When K2Na2MgZn3P4 (space group Fmm2) is calculated with r2SCAN, the volume per atom is 22 Å³/atom.
When γ-Ge3N4 (space group Fd-3m) (+3% axial strain along [111] at fixed cross-section) is calculated with TASK, the theoretical minimum direct energy gap is 2.772 eV.
We ran rVV10 on t-Se (-2.25% equibiaxial strain in (10-10), other strain components zero) and found that its E_strained − E_unstrained is 7.546 meV per atom and its half-trace of the in-plane stress tensor (compression negative) is -2.122 GPa.
We ran vdW-DF-cx on AuAgCu2 (space group P4/mmm) and found that its enthalpy of formation is 0.0 eV/atom.
We ran PET-OMat-S (machine-learned potential) on Ga3N5Sc2 (space group Imm2) and found that its lowest optical phonon frequency at Γ (imaginary shown as negative) is 113.4 cm-1, its average κL at room temperature is 46.64 W m-1 K-1 and its Tr(κL)/3 at room temperature with zero isotopic mass variance is 48.53 W m-1 K-1.
When InAl4Sb5 (space group Cm) is calculated with MS-B86bl, the enthalpy of formation is -0.2 eV/atom.
When As2BiY3 (space group P-3m1) is calculated with PBEsol, the C33 is 114.2 GPa, the C44 is 62.33 GPa, the Poisson's ratio from the Hill-averaged bulk and shear moduli is 0.261, the polycrystalline longitudinal sound velocity is 4.417 km s⁻¹, the vt (polycrystal) is 2.512 km s⁻¹ and the Debye temperature from elastic constants is 281.5 K.
When Se2Si (space group I-42d) (at 3 GPa) is calculated with HSE06, the volume per atom is 24 Å³/atom. Experimentally, Se2Si (Ibam) at ambient pressure has a volume of 28.25 Å³/atom (diffraction).
We ran HSE06 on AlCdCrF6 (space group P312) (cell parameters taken from CrCdInF6) (remark: doubtful: two programs disagree under PBEsol) and found that its mean bond length between the Al site and its 6 nearest neighbours is 2.797 Å.
When OSn2V6 (space group P-3m1) is calculated with PBEsol, the lowest optical phonon frequency at Γ (imaginary shown as negative) is 125.3 cm-1, the phonon-induced electrical resistivity parallel to the basal plane at room temperature is 80.87 uOhm cm, the phonon resistivity ρph parallel to c at room temperature is 36.28 uOhm cm, the total EPC strength λ is 0.311 and the electron MFP at room temperature is 3.802 nm.
We ran rVV10 on W2Se3Te (space group P3m1) (+3% biaxial strain in the (0001) plane) (remark: without LO-TO splitting) and found that its top zone-centre optical mode is 272 cm-1.
When AgI4K2Tl (space group P2/m) is calculated with r2SCAN, the enthalpy of formation is -1.2 eV/atom.
We ran WC on AlCLi (space group F-43m) and found that its lowest optical phonon frequency at Γ (imaginary shown as negative) is 525.2 cm-1.
We ran PET-OMAD-S (machine-learned potential) on Y4As3Sb (space group Cmmm) (remark: without LO-TO splitting) and found that its top zone-centre optical mode is 205 cm-1.
When Hg3SSe2 (space group P3m1) (-1.6% [11-20] uniaxial strain) is calculated with PBEsol, the lowest optical phonon frequency at Γ (imaginary shown as negative) is 16.03 cm-1.
We ran BLYP on orthorhombic LaLuO3 and found that its theoretical band gap Eg is 4.1 eV. Experimentally, it has an optical gap of 5.6 eV (perovskite).
We ran r2SCAN on rhombohedral perovskite CrLaO3 (remark: not the ground state) and found that its enthalpy of formation is -3.2 eV/atom. Experiment gives CrLaO3 (Pnma) a formation enthalpy of -1536 kJ/mol, or -3.184 eV/atom (298.15 K, from solid-state cell emf measured at 875-1175 K).
We ran PBEsol on MoSi4TaTi2 (space group Pmm2) and found that its mean density of states in a window of roughly ±0.2 eV centred on EF is 0.492 states/eV per atom, its Voigt–Reuss–Hill shear modulus is 53.87 GPa, its E_Hill is 146.3 GPa, its Poisson's ratio from the Hill-averaged bulk and shear moduli is 0.358, its polycrystalline longitudinal sound velocity is 5.992 km s⁻¹ and its vt (polycrystal) is 2.815 km s⁻¹.
When MgN2Sn (space group I41/amd) is calculated with PBEsol, the enthalpy of formation is -0.4 eV/atom.
We ran r2SCAN on Na4S3Se (space group P3m1) and found that its enthalpy of formation is -1.0 eV/atom.
We ran HSE06 on CaYZn (space group I4mm) and found that its enthalpy of formation is -0.2 eV/atom.
When AlIn4P5 (space group I-4m2) is calculated with r2SCAN, the volume per atom is 25 Å³/atom.
When B3CV6 (space group Amm2) is calculated with MACE-MPA-0 (machine-learned potential) (remark: without LO-TO splitting), the top zone-centre optical mode is 652 cm-1.
We ran AM05 on MgO (space group P3m1) (under +3.6% shear between [1-100] and [11-20]) and found that its E_strained − E_unstrained is 2.021 meV per atom and its shear stress is 1.430 GPa.